Task: estimate the HSE result for a neutral hafnium antisite on the magnesium site (site 1 of 3) in Au6HfMg5 (P-1, triclinic) (calculated in a cell of 24 atoms).
Answer: density of electronic states g(E) within roughly 0.4 eV on either side of the Fermi level 0.342 states/eV per atom

Task: estimate the SG4 result for a neutral tellurium antisite on the bismuth site (next to 2 Se and 4 Te) in a sheet of Bi2Sb4SeTe8 (30-atom host supercell, chemical potentials taken from the elemental phases) (remark: doubtful: it includes the strain energy of another functional's geometry).
Answer: formation energy 1.3 eV

Q: What does PET-OMAD-S+D3(BJ) (machine-learned potential) give for Ga8Se3Te5 (Pm, monoclinic)?
A: The formation energy from the elements is -0.3 eV atom⁻¹.

Q: What does r²SCAN give for a neutral gallium antisite on the zinc site (site 3 of 3) in GaO6ScZn3 (R3m, rhombohedral) (33-atom host supercell, chemical potentials taken from the elemental phases)?
A: The formation energy is 0.3 eV.

Task: estimate the r2SCAN+SOC result for a neutral Zr interstitial in Zr2AuZn (I4/mmm) (32-atom cell, from the pure elements) (remark: doubtful: it includes the strain energy of another functional's geometry).
Answer: formation energy 2.4 eV

Q: What does r2SCAN+D3(BJ) give for As2Ga5N2Sb (R3m, rhombohedral)?
A: The theoretical band gap is 0.0 eV.

Q: What does HSE give for Zn3Cd3Sn5GeAs12 (P1)?
A: The theoretical band gap is 0.5 eV.

Task: estimate the HSE result for the neutral oxygen interstitial in AgF6PtRb (P312, trigonal) (calculated in a cell of 27 atoms).
Answer: theoretical largest spacing between adjacent energy levels near the Fermi level 3.674 eV and theoretical gap between the highest occupied and lowest unoccupied levels 3.674 eV

Q: What does HSE give for silicon replacing oxygen (3-fold site) in monoclinic O4WZn (1 of 16 replaced)?
A: The theoretical largest spacing between adjacent energy levels near the Fermi level is 2.015 eV and the theoretical gap between the highest occupied and lowest unoccupied levels is 2.015 eV.

Q: What does HSE give for bromine replacing chlorine in ClTe2ThTl (P-1, triclinic) (1 of 6 replaced)?
A: The theoretical largest spacing between adjacent energy levels near the Fermi level is 1.982 eV and the theoretical gap between the highest occupied and lowest unoccupied levels is 1.982 eV.

Q: What does SevenNet-0 (machine-learned potential) give for LiAg3ZrSe4 (P-43m)?
A: The G_VRH is 10.50 GPa, the isotropic Young's modulus in the Voigt–Reuss–Hill (VRH) scheme is 28.26 GPa, the stiffness matrix element C11 is 51.29 GPa, the stiffness matrix element C12 is 20.21 GPa, the stiffness matrix element C44 is 8.04 GPa and the Poisson's ratio from the Hill-averaged bulk and shear moduli is 0.346.

Task: estimate the GGA-PBEsol result for a neutral O vacancy (next to 3 Si) in GeSiO4 (Pmmm) (48-atom cell).
Answer: theoretical largest spacing between adjacent energy levels near the Fermi level 1.847 eV and theoretical gap between the highest occupied and lowest unoccupied levels 1.847 eV

Q: What does r²SCAN give for zirconium replacing hafnium in HfN4Sc4 (I4/m, tetragonal) (1 of 4 replaced)?
A: The a-axis length is 7.174 Å, the c-axis length is 4.512 Å, the average distance from the impurity site to the 4 nearest atoms is 2.255 Å and the relative variation of the volume per atom is 0.302 %.

Task: estimate the r²SCAN result for a neutral silver monovacancy in AgAs2In3Se2 (P-4m2, tetragonal) (calculated in a cell of 32 atoms).
Answer: mean outward relaxation of the nearest neighbours around the defect -0.163 Å and largest atomic shift in the host crystal 0.163 Å

Q: What does OFR2 give for Ga substituting for Al (site 1 of 2) in InAl2BP4 (R3m) (1 in 8)?
A: The substitutional energy is 0.4 eV.

Task: estimate the HSE result for Sc substituting for Mg (12-fold site) in MgB7 (Imma) (1 in 4).
Answer: theoretical largest spacing between adjacent energy levels near the Fermi level 1.527 eV and theoretical gap between the highest occupied and lowest unoccupied levels 0.000 eV
Measurements on undoped MgB7 (Imma) find a band gap of 1.9 eV (single crystal, UV-vis spectroscopy).

Task: estimate the HSE result for the (100) surface of Nb3Si2 (P4/mbm) (6.7 Å film).
Answer: theoretical band gap 0.0 eV

Task: estimate the OFR2 result for germanium replacing gallium in C2GaV3 (P63/mmc, hexagonal) (1 of 8 replaced) (remark: doubtful: it includes the strain energy of another functional's geometry).
Answer: substitutional energy 0.2 eV

Q: What does OFR2 give for a neutral sulfur antisite on the carbon site in C2MgSSc4 (P-6m2, hexagonal) (32-atom host supercell, chemical potentials taken from the elemental phases) (remark: doubtful: it includes the strain energy of another functional's geometry)?
A: The formation energy is -2.2 eV.

Task: estimate the GGA-PBEsol result for a (110)-oriented Co5FeGa4 surface (P4/mmm, tetragonal) (t_film = 4.0 Å).
Answer: surface energy 2.0 J m⁻²

Q: What does MACE-MPA-0 (machine-learned potential) give for a neutral scandium antisite on the palladium site (12-fold site) in Pd5SSc (P4/mmm, tetragonal) (28-atom host supercell, chemical potentials taken from the elemental phases)?
A: The formation energy is 0.4 eV.

Q: What does rev-vdW-DF2 give for a (001)-oriented Mo6TaTi2 surface (C2/m, monoclinic) (t_film = 8.2 Å) (remark: doubtful: it includes the strain energy of another functional's geometry)?
A: The surface energy is 3.1 J m⁻².

Task: estimate the DFT-LDA result for a (10-10)-oriented Co2Cu3Zr3 surface (P-62m, hexagonal) (t_film = 5.7 Å).
Answer: electron work function 4.0 eV

Task: estimate the GGA-PBEsol result for Co substituting for Ru in NbRuPt2 (P4/mmm) (1 in 8).
Answer: a-axis length 3.841 Å, c-axis length 4.017 Å, average distance from the impurity site to the 12 nearest atoms 2.741 Å and relative variation of the volume per atom -0.529 %

Task: estimate the BEEF-vdW result for Cu16Ga4Gd3Sc (P-43m, cubic).
Answer: density of electronic states g(E) within roughly 0.4 eV on either side of the Fermi level 0.244 states/eV per atom, spin polarization near EF -5.09 % and largest atomic spin magnetic moment 6.763 μB

Task: estimate the r²SCAN result for zirconium replacing lanthanum in Ag6CaLa2 (P6/mmm, hexagonal) (1 of 6 replaced).
Answer: a-axis length 8.278 Å, c-axis length 3.571 Å, average distance from the impurity site to the 14 nearest atoms 3.213 Å and relative variation of the volume per atom -3.752 %

Q: What does PET-OMat-S (machine-learned potential) give for Ge substituting for Sn in Cu3Sn (P63/mmc) (1 in 6)?
A: The substitutional energy is 0.2 eV.

Q: What does BEEF-vdW give for a (10-10)-oriented BaInRh2 surface (P63/mmc, hexagonal) (t_film = 4.0 Å) (remark: doubtful: it includes the strain energy of another functional's geometry)?
A: The surface energy is 1.0 J m⁻².

Task: estimate the GGA-PBEsol result for Cu4Ir3Pt (C2/m, monoclinic).
Answer: bulk modulus B 256 GPa

Task: estimate the r2SCAN+SOC result for the (100) surface of BeZnSn2As4 (I-4) (11.4 Å film) (remark: doubtful: it includes the strain energy of another functional's geometry).
Answer: surface energy 0.9 J m⁻²

Q: What does PBE0 give for a neutral S vacancy (site 5 of 6) in Zn4S3Te (R3m) (48-atom cell)?
A: The theoretical largest spacing between adjacent energy levels near the Fermi level is 1.446 eV and the theoretical gap between the highest occupied and lowest unoccupied levels is 1.446 eV.

Q: What does GGA-PBEsol give for MgSe2Sr (R-3m, rhombohedral)?
A: The formation energy from the elements is -1.6 eV atom⁻¹.